PtPdSi2 (Pmn21, orthorhombic); DFT (PBE); atomic volume 15.4 Å³/atom
InGaAlAs3 (P3m1, trigonal); GFN1-xTB (tight binding); lowest ω_opt(Γ) (< 0 if imaginary) 13.87 cm-1
WAl (Cmme, orthorhombic); optB86b-vdW; density of states within about 0.2 eV of the Fermi energy 0.592 states/eV per atom; average band velocity magnitude at EF 4.760 10⁵ m/s
BeMg3O4 (I-42m, tetragonal); DFT (PBEsol) (remark: doubtful); hole effective mass (harmonic mean over directions) 1.064 m₀
Fe2CoPd5 (P4/mmm, tetragonal), ε_biax = +1.5% in the (100) plane; SCAN; total magnetic moment per atom 1.29 μB per atom
MoReS4 (Pm, monoclinic), -0.5% strain applied along the [100] axis; DFT (r2SCAN); density of states within about 0.2 eV of the Fermi energy 0.494 states/eV per atom
Li2Mn3GaO8 (R-3m, rhombohedral), under 16 GPa pressure; DFT (r2SCAN); density of states within about 0.4 eV of the Fermi energy 0.166 states/eV per atom; electron spin polarization in an energy window around EF -95.53 %; maximum site-projected spin moment 2.518 Bohr magnetons
4H-SiC, ε_biax = -3.6% in the (0001) plane; GFN1-xTB (tight binding); me* 0.52 m₀; vs measured: unstrained SiC (4H, P63mc): electron mass = 0.36 m_e (conductivity)
Ba2TiTaO6 (Fm-3m, cubic); DFT (PBEsol); ΔEf -3.15 eV/atom
CrVBi2 (P-3m1), +1.6% biaxial strain in the (0001) plane; SCAN; density of states within about 0.2 eV of the Fermi energy 0.500 states/eV per atom; average band velocity magnitude at EF 3.169 10⁵ m/s; electron spin polarization in an energy window around EF 65.28 %; maximum site-projected spin moment 3.281 Bohr magnetons
HfZrAlN3 (P3m1); DFT (r2SCAN); density 8.724 g/cm^3; mean nearest-neighbour (NN) spacing 2.146 Å; lattice parameter a 3.099 Å; c 7.750 Å; average Al-site bond length (6 nearest neighbors) 2.109 Å
Sr3Ti2SnO9 (P4/mmm, tetragonal), +1.2% strain applied along the [100] axis; DFT (PBE); c 11.94 Å; density 5.336 g/cm^3; mean nearest-neighbour (NN) spacing 2.140 Å; distance from oxygen to the closest atom in its first coordination shell 1.936 Å; longest center-to-vertex distance in the O coordination polyhedron 2.086 Å; mean transverse strain ε_trans -0.273 %
SnGe3Se4 (Pm, monoclinic), ε_biax = +0.75% in the (001) plane; rev-vdW-DF2; hole effective mass (harmonic mean over directions) 0.407 m₀; E_strained − E_unstrained 0.659 meV atom⁻¹; average in-plane normal stress (+ tensile, − compressive) 0.650 GPa
Ga2PSb (R-3m, rhombohedral); rSCAN; calculated VBM–CBM gap 0.00 eV
InGa2AlSb4 (R3m, rhombohedral), +3% strain applied along the [0001] axis; DFT (PBEsol); atomic volume 30.8 Å³/atom
HfTiZr2O8 (I-42m), +1.5% biaxial strain in the (001) plane; DFT (r2SCAN); static dielectric constant κ 38.9
Cu3Sn2Sb2 (Cm, monoclinic); DFT (PBEsol); calculated VBM–CBM gap 0.00 eV
GeSb2Te4 (R3m); rev-vdW-DF2; atomic volume 31.2 Å³/atom
Ga2ScB3As6 (P3m1, trigonal); LAK; calculated VBM–CBM gap 0.00 eV
Al4N3As (P3m1, trigonal); r²SCAN+D3(BJ); mean nearest-neighbour (NN) spacing 2.002 Å; lattice parameter a 3.111 Å; mean distance between the As site and its first-shell neighbors 2.690 Å
TiTa (Cmmm, orthorhombic), ε_biax = +1% in the (010) plane; DFT (PBE); atomic volume 17.8 Å³/atom
BaTi2Cr2O9 (Pmmn); PBE+U; ΔEf -2.85 eV/atom
Pb3SnS4 (P4/mmm, tetragonal), ε_biax = +1.6% in the (110) plane; DFT (PBEsol); atomic volume 26.0 Å³/atom
WSSe, ultrathin sheet; DFT (PBE); E_vac − E_VBM 5.33 eV
H2ZnSO5 (P-1, triclinic), ε_biax = -3.6% in the (100) plane; PBEsol+D3(BJ); E_strained − E_unstrained 12.55 meV atom⁻¹; average in-plane normal stress (+ tensile, − compressive) -5.941 GPa
MoSSe, sheet; DFT-LDA; lattice parameter a 3.185 Å; mean nearest-neighbour (NN) spacing 2.425 Å; separation of the outermost nuclei along the surface normal 3.216 Å; distance from selenium to the closest atom in its first coordination shell 2.501 Å; longest center-to-vertex distance in the Se coordination polyhedron 2.501 Å
Sn (P63/mmc, hexagonal); DFT (PBE); atomic volume 36.4 Å³/atom; vs measured: Sn (I41/amd): volume = 27.05 Å³/atom (diffraction)
TiVSe2Te2, ultrathin sheet; DFT-LDA (remark: doubtful); workfunction 4.80 eV
FePtPdNi (Pmmm, orthorhombic), -2% strain applied along the [001] axis; PET-OMat-S (machine-learned potential); atomic volume 13.5 Å³/atom
In2GaAlN4 (Cm), +1.5% uniaxial strain along [100], other dimensions held; HSE06@PBE; calculated VBM–CBM gap 1.48 eV
InBi (F-43m), -2.4% biaxial strain in the (110) plane; DFT (r2SCAN) (remark: doubtful); density of states within about 0.2 eV of the Fermi energy 0.066 states/eV per atom
NiZnSn2 (P-3m1, trigonal); DFT (PBEsol); bulk modulus B 88 GPa